First-principles data

When Cd₄HfSnO₈ (cadmium hafnium tin oxide) (P2/m) is calculated with SCAN (remark: doubtful), the hole effective mass (harmonic mean over directions) is 1.486 m₀.
When HfSSe (P3m1) is calculated with GW (G₀W₀@LDA), the calculated E_gap is 1.13 eV.
We ran HSE06@PBE on PbSeSnTe (R3m) (under 3 GPa pressure) (remark: doubtful: the step to a band edge, which was taken from another method's bands, may not hold here) and found that its calculated E_gap is 0.00 eV.
We ran DFT-r2SCAN on Li2TaNbO6 (R3) (+0.8% biaxial strain in the (0001) plane) (remark: doubtful) and found that its m_e* is 1.31 m₀.
When unstrained LaPt5 (P6/mmm) is measured, the volume is 18.42 Å³/atom (diffraction). We ran DFT-r2SCAN on LaPt5 (P6/mmm) (-0.8% uniaxial strain along [1-100]) and found that its atomic volume is 18.6 Å^3/atom.
We ran PBEsol+D3(BJ) on alpha-magnesium dichloride (R-3m) (+3% biaxial strain parallel to (0001), zero out-of-plane strain) and found that its total energy per atom referenced to zero strain is 8.821 meV/atom and its half-trace of the in-plane stress tensor (compression negative) is 2.531 GPa.
We ran MACE-MPA-0 (machine-learned potential) on GeO₈Si₃ (C2) (uniaxial strain ε = +1.6% along [010]) and found that its atomic volume is 16.0 Å^3/atom.
We ran SCAN on HfNb₂N₃ (hafnium niobium nitride) (P2/m) and found that its DOS near E_F (about ±0.4 eV) is 0.395 states/eV per atom.